{"formula": "SiP", "sg": "C2/m", "case": "+3% uniaxial strain along [010], other dimensions held", "xc": "r²SCAN+D4", "calculated minimum direct band gap [eV]": 1.123, "experimental value": "unstrained SiP (Cmc21): band gap = 1.71 eV"}
{"formula": "Sc3GaO6", "sg": "P-3m1", "xc": "evGW@r²SCAN", "calculated minimum direct band gap [eV]": 4.817}